Simulation summary

- LiSc2NbO6 (R3), +1.5% biaxial strain in the (0001) plane: PBEsol average volume per atom 11.6 Å3/atom
- MnP-type NiSi (Pnma), +3% biaxial strain in the (001) plane: r2SCAN average volume per atom 12.3 Å3/atom; vs experimental value: unstrained NiSi (Pnma): volume = 12.15 Å³/atom (diffraction)
- CMgN2 (I-4m2): RPA@r2SCAN ΔHf -0.56 eV/atom; vs experimental value: CMgN2 (R-3m): formation enthalpy = -61 kcal/mol (298 K)
- Ir2Mg4Sc3Y (Amm2), biaxially strained by -2.25% in the (010) plane: r2SCAN+SOC average volume per atom 21.2 Å3/atom
- C3HfNbTa (I4mm): PBEsol ΔHf -0.78 eV/atom
- AsBi2Cs4PSr4 (I4mm): r2SCAN+D3(BJ)+SOC alloy formation enthalpy from the P4mm parent compounds Cs2Sr2AsBi and Cs2Sr2PBi -0.132 meV/atom
- MgHgZn3Se5 (R3m): PET-MAD-S 1.6 (machine-learned potential) G_Hill 22.51 GPa, Hill-averaged Young's modulus 59.26 GPa, elastic stiffness coefficient c11 86.63 GPa, elastic stiffness coefficient c12 37.14 GPa, elastic stiffness coefficient c13 33.55 GPa, elastic stiffness coefficient c33 103.4 GPa
- AsSrZn (C2/m): PBEsol (remark: doubtful) mean electronic dielectric constant ε∞ 12.99, mean long-wavelength refractive index 3.604
- CaPb2S3 (P-3m1): PBEsol elastic stiffness coefficient c13 46.29 GPa, elastic stiffness coefficient c33 93.55 GPa, elastic stiffness coefficient c44 49.29 GPa, Poisson's ratio (Hill) 0.265, isotropic aggregate VP 4.145 km s⁻¹, speed of sound (shear waves, polycrystal) 2.345 km s⁻¹
- AlAu2Zn (P6_3/mmc): LDA ΔHf -0.27 eV/atom
- Al2CuPt3 (P3m1), biaxially strained by +1.2% in the (0001) plane: PBEsol average volume per atom 14.7 Å3/atom
- BaNiSnSb (Cmcm): rMS-RPBEl (remark: doubtful: it includes the strain energy of another functional's geometry) ΔHf -0.60 eV/atom